DFT results

When CuAuSc₂ (space group Fm-3m) is calculated with AM05, the cell volume per atom is 17.9 Å^3/atom.
We ran MACE-MPA-0 (machine-learned potential) on L10 FeNi (uniaxial [100] strain of +1.5%) and found that its cell volume per atom is 11.5 Å^3/atom. Experiment gives unstrained FeNi (P4/mmm) a volume of 11.49 Å³/atom (diffraction).
When BiLaO₂Se (space group I4mm) is calculated with LDA, the harmonic average of the effective mass of holes over crystal directions is 1.058 m₀.
When CaH4Se2Br2 (space group C2/m) is calculated with B3LYP, the cell volume per atom is 28.0 Å^3/atom.
We ran MS2 on InCsTe₂ (space group I-4m2) and found that its theoretical energy gap is 1.03 eV. As measured, InCsTe2 (I4/mcm) has a band gap of 2.16 eV.
When TlTa₃ (space group P4/mmm) (P = 1.5 GPa) is calculated with r²SCAN+rVV10+SOC, the mean density of states in a window of roughly ±0.2 eV centred on EF is 0.498 states/eV per atom and the avg. Fermi velocity vF is 3.772 10⁵ m/s.
We ran HSE06 on PbSrCs₂Cl₆ (space group Fm-3m) and found that its theoretical energy gap is 5.31 eV.
When AlLi₂F₅ (space group P4/mmm) is calculated with LDA, the cell volume per atom is 11.4 Å^3/atom.
When MnP-type nickel monogermanide (uniaxial [010] strain of +3%) is calculated with r2SCAN, the cell volume per atom is 13.4 Å^3/atom. In experiments on unstrained NiGe (Pnma), the volume is 13.40 Å³/atom (diffraction).
We ran PBEsol on Ag₂MgSiS₄ (space group I-4) and found that its long-wavelength index of refraction (isotropic average) is 2.477.
When Al₂BP₃ (space group I-4m2) is calculated with LDA, the lowest ω_opt(Γ) (< 0 if imaginary) is 119.4 cm^-1.
When MgNaP (space group R-3m) is calculated with PET-MAD-S 1.6 (machine-learned potential), the direction-averaged lattice contribution to the thermal conductivity at 300 K is 7.257 W/(m K), the κ_lat ⊥ c at 300 K is 8.108 W/(m K), the c-axis lattice thermal conductivity at 300 K is 5.555 W/(m K) and the isotropic average of the lattice thermal conductivity tensor at 300 K in the absence of isotopic disorder is 7.330 W/(m K).
When Al₃ZnSc₃Ge₂ (space group P-62m) is calculated with PBEsol, the E_f is -0.62 eV per atom.
When Nb₄Ta₂C₃ (space group P3m1) is calculated with SevenNet-0 (machine-learned potential), the E_f is -0.56 eV per atom.
When Ba₃GeO₅ (space group P-43m) is calculated with DD-RSH-CAM, the theoretical energy gap is 5.38 eV.
We ran r2SCAN on NiAs-type barium monoxide (space group P6₃/mmc) (uniaxial [1-100] strain of +2.4%) and found that its average lateral strain is -0.730 %.
When SnZrSr₂O₆ (space group Pm) is calculated with PBEsol, the lowest ω_opt(Γ) (< 0 if imaginary) is 55.09 cm^-1.
We ran PBEsol on AgTiZr₄ (space group P4/mmm) and found that its cell volume per atom is 20.3 Å^3/atom.
When ZrSn₂F₈ (space group C2/m) (-2.4% isotropic strain within the (001) plane) is calculated with HSE06, the theoretical energy gap is 4.83 eV.
When InMgRbCl₆ (space group P312) is calculated with PET-OMAD-S (machine-learned potential), the incompressibility is 16 GPa.
We ran PET-MAD-S 1.6 (machine-learned potential) on MoW₂Ta₂ (space group C2/m) and found that its cell volume per atom is 16.6 Å^3/atom.
When InAg₂BSe₄ (space group I-4) is calculated with PET-OMAD-S (machine-learned potential) (remark: without LO-TO splitting), the highest-frequency Γ mode without LO–TO splitting is 531 cm^-1.
When GaZn₃ScO₆ (space group R3m) is calculated with MACE-MPA-0 (machine-learned potential), the E_f is -2.14 eV per atom.
We ran r2SCAN on In₂YCsBr₆ (space group R3) and found that its harmonic average of the effective mass of holes over crystal directions is 1.034 m₀, its elastic stiffness c11 is 15.56 GPa, its elastic stiffness c12 is 15.68 GPa, its elastic stiffness c13 is 9.35 GPa, its elastic stiffness c33 is 9.75 GPa and its elastic stiffness c44 is 4.11 GPa.